Computed values

RuSrO3 [P2_1/m]
functional: MACE-MPA-0 (machine-learned potential)
volume: 13.6 Å³/atom
lab value: RuSrO3 (Pnma): volume = 12.08 Å³/atom (diffraction)

Hg6MgTe7 [R3m]
functional: PET-OMAD-S (machine-learned potential)
volume: 34.5 Å³/atom

C9H6FeO8 [P-1], at 1.5 GPa
functional: r2SCAN+D3(BJ)
volume: 10.3 Å³/atom
lab value: C9H6FeO8 (P-1) at ambient pressure: volume = 11.81 Å³/atom (100 K, diffraction)

C5H5I3GaN [P2_1/c]
functional: r2SCAN+D3(BJ)
volume: 19.2 Å³/atom

Cd5MgS5Se [P3m1]
functional: DFT (LDA)
volume: 24.3 Å³/atom

Al8Ta2W [C2/m]
functional: PET-MAD-S 1.6 (machine-learned potential)
volume: 15.4 Å³/atom

GaAlBSb3 [Cm]
functional: DFT-PBEsol
volume: 24.8 Å³/atom

Al5RhRu5Nb [I-4m2]
functional: HSEsol+SOC
volume: 13.3 Å³/atom

Al2In2PAs3 [P3m1]
functional: vdW-DF-C09
volume: 25.3 Å³/atom

stannite SnCdCu2S4, -0.5% uniaxial deformation along [100]
functional: DFT-HSE06
volume: 21.5 Å³/atom

TiMoZrHfO8 [P222], -0.8% uniaxial deformation along [010]
functional: DFT-r2SCAN
volume: 10.6 Å³/atom

C14H14N4O4 [P-1]
functional: PET-MAD-S 1.6+D3(BJ) (machine-learned potential)
volume: 9.2 Å³/atom
lab value: volume = 9.93 Å³/atom (298 K, diffraction)

C6H17SbN2O5 [P-1]
functional: r2SCAN+D3(BJ)
volume: 8.5 Å³/atom

Ag2GeO3 [Cc]
functional: DFT-PBEsol
volume: 14.7 Å³/atom

C10H16N2O8Pd [P1]
functional: rVV10
volume: 8.5 Å³/atom
lab value: volume = 8.65 Å³/atom (200 K, diffraction)

MnZr2Mg2 [I4/mmm], -3% uniaxial deformation along [110]
functional: CHGNet 0.3.0 (machine-learned potential)
volume: 20.4 Å³/atom

SnInCuCo3 [P3m1]
functional: SevenNet-l3i5 (machine-learned potential)
volume: 14.0 Å³/atom

W5Ti2 [C2/m], +1.6% uniaxial deformation along [010]
functional: DFT-r2SCAN
volume: 16.1 Å³/atom

WB2 [R-3m]
functional: PET-OMat-S (machine-learned potential)
volume: 9.2 Å³/atom
lab value: WB2 (P6/mmm): volume = 8.03 Å³/atom (diffraction)

VTiHfTe6 [P3m1], (0001)-plane biaxial strain: +1.6%
functional: rev-vdW-DF2
volume: 27.6 Å³/atom

Zr2Hf2C2SeS [P3m1], ordered, space group P3m1, 5% unlike pairs
functional: DFT-r2SCAN
volume: 15.7 Å³/atom

Sn2Au5Pd3Sr4Ge6 [Fmm2]
functional: MACE-MPA-0 (machine-learned potential)
volume: 22.4 Å³/atom

M-Nb2O5, +1% uniaxial deformation along [110]
functional: r2SCAN+SOC
volume: 14.3 Å³/atom
lab value: unstrained Nb2O5 (I4/mmm): volume = 14.29 Å³/atom (diffraction)

InMn [P4/mmm]
functional: DFT-HSE06
volume: 20.2 Å³/atom